| Compound | Space group | Functional | Calculated electronic band gap [eV] | lab value |
|---|---|---|---|---|
| N2Zn3 | Ia-3 | hybrid DFT (HSE06) | 0.88 | N2Zn3 (cubic anti-bixbyite, Ia-3): optical gap = 1.35 eV (film, optical transmittance and reflectance) |